DFT results

When Ag3Cu5 [Cm] is calculated with HISS, the average volume per atom is 14.4 Å³/atom.
In experiments on C5H13O3P (P21/c) at ambient pressure, the volume is 8.98 Å³/atom (100 K, diffraction). We ran SevenNet-0+D3(BJ) (machine-learned potential) on C5H13O3P [P2_1/c, monoclinic] (at 2 gigapascals) and found that its average volume per atom is 7.7 Å³/atom.
We ran GGA-PBEsol on Sn3Cu2Ag2Pd5 [Imm2, orthorhombic] (uniaxially strained by +1.2% along [001]) and found that its average volume per atom is 16.0 Å³/atom.
When GaAl2Bi3 [P3m1] is calculated with WC, the average volume per atom is 32.5 Å³/atom.
We ran revTPSS on In2GaAlN4 [Amm2] (+0.5% uniaxial strain along [100]) and found that its average volume per atom is 13.3 Å³/atom.
When Bi2In2Au5Co [P3m1, trigonal] (at 2 gigapascals) is calculated with r²SCAN, the average volume per atom is 21.4 Å³/atom.
In experiments on C8H16N2O8S2 (P-1) at ambient pressure, the volume is 9.32 Å³/atom (295 K, diffraction). We ran r2SCAN+D3(BJ) on C8H16N2O8S2 [P-1, triclinic] (at 2 gigapascals) and found that its average volume per atom is 8.3 Å³/atom.
In experiments on C26H18N4Ni (Cmc21), the volume is 9.38 Å³/atom (150 K, diffraction). When C26H18N4Ni [Cmc21] is calculated with rVV10, the average volume per atom is 9.2 Å³/atom.
When PbZn4S3Se2 [Imm2] is calculated with r²SCAN, the average volume per atom is 23.4 Å³/atom.
When Al3Cu10Ni [P3m1, trigonal] (at 4 gigapascals) is calculated with PET-OMat-S (machine-learned potential), the average volume per atom is 12.1 Å³/atom.
We ran BLYP on In3Cu3Ni4 [P2/m, monoclinic] and found that its average volume per atom is 16.2 Å³/atom.
When ScSe3 [Cmcm] (+2.4% uniaxial strain along [010]) is calculated with rev-vdW-DF2, the average volume per atom is 21.6 Å³/atom.